At the SevenNet-l3i5 (machine-learned potential) level, CoIr [P-6m2] ((1,1) superlattice) (remark: not the ground state) shows a volume of 13 Å³/atom. At the SevenNet-0 (machine-learned potential) level, CaCdCl2H2O2 [P3m1] ((3,3) superlattice) shows a volume of 16 Å³/atom. At the DFT (PBE) level, Cu3Ir2Ni3 [P2/c] ((2,2) superlattice) shows a volume of 12 Å³/atom. According to DFT (PBEsol), ideal beta-cristobalite GeO2 [Fd-3m] has a volume of 21 Å³/atom. In experiments on GeO2 (P42/mnm), the volume is 9.26 Å³/atom (diffraction). According to DFT (PBE), TiMoSiGe [P3m1] (1 + 1 superlattice) has a density of states within about 0.4 eV of the Fermi level of 0.624 states/eV per atom. At the MS2 level, a nanosheet of CdCl2 (parallel-stacked bilayer, Cl on top of Cd) shows an electron affinity of 4.0 eV. According to HSE06@PBE, 3R-MoSSe has a computed band gap of 1.1 eV. In experiments on MoSSe (Janus 1H monolayer, P3m1), the optical gap is 1.75 eV (monolayer, 77 K, photoluminescence). According to DFT (PBEsol), greenockite (CdS) has a hole mass (harmonic mean over directions) of 0.323 m_e. Measurements on it find a hole mass of 0.8 m_e (300 K). According to DFT (PBEsol), cubic perovskite BaO3Zr has a mean electron effective mass of 0.49 m_e. At the GFN1-xTB (tight binding) level, GeSi4Sn [I-4m2] ((1,1) superlattice) shows a bulk modulus of 78 GPa. According to PBE+D3(BJ), a nanosheet of Bi2MnTe4 has a largest spin moment on one atom of 4.171 μB. According to PET-OMat-S (machine-learned potential), Sn4S2SeTe [Pm] has a formation energy of -0.4 eV/atom. At the DFT (PBE) level, ordered Al0.5Ga0.5P0.5As0.5 [P-4m2] ((2,2) superlattice) shows a computed band gap of 1.2 eV. According to GW (G₀W₀@PBEsol), AsMg3P [P3m1] ((1,1) superlattice) has a computed band gap of 1.5 eV. According to r2SCAN+rVV10, Mo2SSe3 [P3m1] has a hole mass (harmonic mean over directions) of 0.832 m_e. At the DFT (PBEsol) level, ThZn2 [P6/mmm] shows a volume of 21 Å³/atom. Experimentally, it has a volume of 21.71 Å³/atom (diffraction). According to DFT (PBE), GePdPtSi [Pm] ((1,1) superlattice) has a density of states within about 0.4 eV of the Fermi level of 0.259 states/eV per atom. At the DFT (PBE) level, ordered Y2Al0.5In0.5N3 [Pmmm] ((1,1) superlattice) shows a volume of 14 Å³/atom. At the HSE06@PBE level, HgMg2PbSe4 [P3m1] ((3,3) superlattice) (remark: doubtful: the k-mesh, or the interpolation on it, may be too coarse) shows a computed band gap of 1.0 eV. According to DFT-LDA, a nanosheet of MoS2 (bilayer, parallel stacking, S over S) has an electron affinity of 4.4 eV. According to DFT (PBEsol), BiLiO6SnTi [R3] ((1,1) superlattice) has a mean electron effective mass of 0.87 m_e. According to r2SCAN+D3(BJ)-ATM, a nanosheet of ordered In0.5Ga0.5S0.5Te0.5 (bilayer, 180° twist, S above a hollow site) (remark: doubtful) has an electron affinity of 3.5 eV. At the PET-MAD-S 1.6 (machine-learned potential) level, ordered In0.75Al0.25As0.5P0.5 [Cm] ((2,2) superlattice) shows a volume of 26 Å³/atom. According to r2SCAN meta-GGA, TiGaAl2Sb2As2 [Pmm2] (4 + 4 superlattice) (remark: doubtful: it includes the strain energy of another functional's geometry) has a formation energy of -0.3 eV/atom. At the r2SCAN meta-GGA level, AlCsF4 [I-4m2] shows a density of 3.416 g/cm³, a mean distance to the nearest neighbour of 1.912 Å, a lattice constant a of 7.533 Å, a lattice constant c of 4.041 Å and a mean distance from Cs to its 8 nearest neighbours of 3.099 Å. According to DFT (PBE), CoRh [P4/mmm] (3 + 3 superlattice) has a formation energy of 0.0 eV/atom. According to PW91, fcc Ag has a Drude plasma energy (mean over directions) of 9.092 eV and a resistivity times mean free path, ρλ (mean over directions) of 8.689 10⁻¹⁶ Ω m². As measured, it has a plasma energy of 9.2 eV (Drude fit with constant interband permittivity). At the HSEsol level, rock salt BrLi shows a computed band gap of 6.0 eV. As measured, it has a band gap of 7.6 eV (rock salt, mostly low-temperature values). At the RPBE+D3 level, NaLiBi2Te4 [I-4m2] (1 + 1 superlattice) (remark: doubtful: it includes the strain energy of another functional's geometry) shows a formation energy of -0.5 eV/atom. According to vdW-DF-cx, AlTiW4 [Cmmm] ((1,1) superlattice) has a density of states within about 0.4 eV of the Fermi level of 0.678 states/eV per atom. According to HSE06+D3(BJ), a sheet of Bi2S3 (two layers, turned 180°, S over S) has a computed smallest direct gap of 1.673 eV. At the PET-OMat-S (machine-learned potential) level, Ni3SeS [P3] (3 + 3 superlattice) shows a volume of 14 Å³/atom.